DFT results

## CuS in Fm-3m
rSCAN results
atomic volume: 14.4 Å^3/atom
experimental value: CuS (P63/mmc): volume = 17.01 Å³/atom (diffraction)

## Hg2 Se1 Te1 in P3m1
PET-OMat-S (machine-learned potential) results
atomic volume: 33.9 Å^3/atom

## Ge1 Si1 W1 in I4mm
DFT (PBEsol) results
atomic volume: 14.1 Å^3/atom

## Ge1 O4 Zr1 in I-4m2, -1.5% biaxial strain parallel to (110)
DFT (LDA) results
atomic volume: 12.0 Å^3/atom
experimental value: unstrained Ge1 O4 Zr1 (I41/a): volume = 10.41 Å³/atom (diffraction)

## La2 Zn17 in R-3m
DFT (PBEsol) results
atomic volume: 15.9 Å^3/atom
experimental value: volume = 16.89 Å³/atom (diffraction)

## Ti3NiSi4 in Pm
DFT (PBEsol) results
atomic volume: 13.7 Å^3/atom

## Bi1 Hf2 K1 O6 in Amm2, under 10 GPa
PET-OMAD-S (machine-learned potential) results
atomic volume: 13.1 Å^3/atom

## Al1 In1 N2 in P-6m2, under 16 GPa
SCAN results
atomic volume: 11.6 Å^3/atom

## alpha-LiAlO2 in R-3m
vdW-DF-C09 results
atomic volume: 8.2 Å^3/atom
experimental value: LiAlO2 (P41212): volume = 10.52 Å³/atom (diffraction)

## Heusler MnFe2Al in Fm-3m
CHGNet 0.3.0 (machine-learned potential) results
remark: not the ground state
atomic volume: 11.3 Å^3/atom

## LiLu2Pt in Fm-3m, +1.6% uniaxial strain along [001]
DFT (PBEsol) results
atomic volume: 19.7 Å^3/atom

## Cr1 N2 Ta1 in Imm2
DFT (PBEsol) results
atomic volume: 9.4 Å^3/atom

## B1 C1 Co1 V2 in Pnnm
DFT (PBE) results
atomic volume: 9.2 Å^3/atom

## NbWMo6 in Pmmm, +1.2% uniaxial strain along [100]
MACE-MPA-0 (machine-learned potential) results
atomic volume: 16.1 Å^3/atom

## Pt1 Si4 Ta3 in Pm, +2% biaxial strain parallel to (001)
DFT (PBEsol) results
atomic volume: 15.2 Å^3/atom

## Al2 C2 Mo3 Ti1 in P3m1, uniaxially strained by +2% along [0001]
MACE-MPA-0 (machine-learned potential) results
atomic volume: 13.4 Å^3/atom

## Co1 Fe1 in Cmmm, uniaxially strained by +1% along [001]
SCAN results
atomic volume: 11.3 Å^3/atom
experimental value: unstrained Co1 Fe1 (Pm-3m): volume = 11.66 Å³/atom (diffraction)

## Pb1 S2 Se2 Ti1 in P3m1, -0.75% biaxial strain parallel to (0001)
rev-vdW-DF2 results
atomic volume: 23.1 Å^3/atom

## Ga1 Lu1 O3 in P63/mmc, uniaxially strained by -2.4% along [1-100]
DFT (PBEsol) results
atomic volume: 11.6 Å^3/atom

## Ag5 Hf1 Sn2 in Pmm2, -1% biaxial strain parallel to (100)
DFT (PBEsol) results
atomic volume: 18.5 Å^3/atom

## ZrMoN2 in P4/mmm
DFT (PBEsol) results
atomic volume: 10.8 Å^3/atom

## alpha-Ti in P63/mmc
GFN1-xTB (tight binding) results
atomic volume: 18.2 Å^3/atom
experimental value: volume = 17.64 Å³/atom (diffraction)

## Ge4 Si3 Sn1 in Pmm2
DFT (PBE) results
atomic volume: 23.8 Å^3/atom

## Hf1 N2 Ta1 in P-6m2, under 8 GPa
SevenNet-0 (machine-learned potential) results
atomic volume: 10.9 Å^3/atom